With MACE-MPA-0 (machine-learned potential), we obtain for SnPb4Se5 (space group I4/mmm) a stiffness matrix element C44 of 13.05 GPa, a ν (Hill average) of 0.292, a longitudinal sound speed in the polycrystalline material of 3.110 km/s, a polycrystalline transverse sound velocity of 1.686 km/s and a Debye temperature from elastic wave velocities of 180.9 K.
With r2SCAN, we obtain for ordered In0.6Ga0.2Al0.2P (space group Imm2) a unit-cell edge length a of 4.041 Å, a b of 4.041 Å and a c lattice constant of 28.71 Å.
Calculations on the (110) surface of rock-salt CsCl (space group Fm-3m) (7.5 Å film) with WC yield a CBM depth below vacuum of 0.60 eV.
Calculations on the (11-20) surface of Sc2OSeTe (space group R3m) (5.5 Å film) with PBE yield a CBM depth below vacuum of 3.69 eV.
Calculations on the (010) facet of TiGeO4 (space group Cmmm) (film thickness 12.9 Å) with PBEsol yield a CBM depth below vacuum of 6.42 eV.
With PBE, we obtain for GaBSb2 (space group P3m1) an electronic density of states near the Fermi level (within about 0.2 eV) of 0.092 states/eV per atom.
Calculations on α-SnSe with PET-OMat-S (machine-learned potential) (remark: doubtful: it includes the strain energy of another functional's geometry) yield a ΔE_f of -0.44 eV per atom. In experiments on it, the formation enthalpy is -86.4 kJ/mol.
Calculations on Sn at the Bi position in BiBr3 (space group C2/m) (1/8 substitution) with HSE06@PBE yield a calculated largest gap near E_F of 1.584 eV, a calculated HOMO-LUMO gap of 0.753 eV, a net spin magnetization integrated over the cell of 1 Bohr magnetons and a largest atomic spin magnetic moment of 0.213 Bohr magnetons.
Calculations on GaTlTe2 (space group I4/mcm) with PET-MAD-S 1.6 (machine-learned potential) yield a volume of 31.7 A^3/atom. Experimentally, it has a volume of 30.48 Å³/atom (diffraction).
Calculations on a neutral Ge self-interstitial in TiMg2GeO6 (space group R3) (40-site supercell, all Δμ = 0 relative to the elemental phases) with r2SCAN yield an E_form of 5.85 eV.
Calculations on C at the N position (site 1 of 3) in ordered Hf0.75Zr0.25N (space group Pmmm) (with 25% carbon) with WC yield an electronic density of states near the Fermi level (within about 0.4 eV) of 0.278 states/eV per atom.
With GFN1-xTB (tight binding), we obtain for Ta at the W position in WNbSe4 (space group P-3m1) (1/6 substitution) an electronic density of states near the Fermi level (within about 0.4 eV) of 0.713 states/eV per atom.
With PBE, we obtain for TaScO4 (space group Pc) (remark: doubtful: it includes the strain energy of another functional's geometry) a ΔE_f of -3.13 eV per atom.
With SCAN, we obtain for Cd at the Al position in AlCu6Ir (space group R-3m) (1/4 substitution) an electronic density of states near the Fermi level (within about 0.4 eV) of 0.470 states/eV per atom.
Calculations on the (001) surface of CsSbO2 (space group C2/c) (4.7 Å film) with HSE06@PBE yield a calculated bandgap of 3.60 eV.
With PBEsol, we obtain for GaAl3O6 (space group Pm) a ΔE_f of -2.72 eV per atom.
With HSE06@PBE, we obtain for a sheet of InGaSeTe (space group P3m1) (4 layers) a calculated direct gap E_g,dir of 0.843 eV.
Calculations on a neutral Ga vacancy defect (site 3 of 4) in Ga4In2AsSb5 (space group Pm) (24-site supercell, all Δμ = 0 relative to the elemental phases) with SevenNet-0 (machine-learned potential) yield an E_form of 1.36 eV.
With r2SCAN, we obtain for the (11-20) facet of Al2NP (space group P3m1) (film thickness 3.5 Å) a VBM depth below vacuum of 5.97 eV.
Calculations on a sheet of GaS (space group R-3m) (1 layer) with PBE+D3(BJ) yield a calculated direct gap E_g,dir of 2.545 eV. In experiments on GaS (3-layer polytype, R-3m), the band gap is 2.55 eV (film, room-temperature photoluminescence).
Calculations on the (100) facet of Ti2Nb3HfC6 (space group C2/m) (film thickness 19.9 Å) with PBEsol yield a mean distance to the closest neighbouring atom of 2.155 Å, a slab thickness between the outermost nuclei of 17.83 Å and a shortest nearest-neighbor distance of 2.063 Å.
Calculations on Sn at the Ga position (site 4 of 4) in ordered Ga0.5Al0.5P0.375As0.625 (space group Pm) (1/8 substitution) with SevenNet-0 (machine-learned potential) yield a substitution energy E_sub of 0.69 eV.
Calculations on the (010) facet of ordered Si0.5Ge0.5 (space group Pmm2) (film thickness: 13.9 Å, termination: H) with PBE yield a nucleus-to-nucleus film thickness excluding hydrogen atoms of 11.89 Å and a minimum interatomic distance excluding H atoms of 2.361 Å.
With r2SCAN+rVV10, we obtain for a nanosheet of CdGeCl6 (space group R3) (2 ML) (remark: doubtful) a CBM depth below vacuum of 5.19 eV.